First-principles data

| formula | space group | system | measured | method | V/N [Å³/atom] |
|---|---|---|---|---|---|
| hexagonal CrSi2 | - | biaxially strained by -1% in the (0001) plane | unstrained CrSi2 (P6422): volume 12.02 Å³/atom (diffraction) | r2SCAN meta-GGA | 11.4 |
| WPd4 | R-3m | - | - | r²SCAN-L | 15.4 |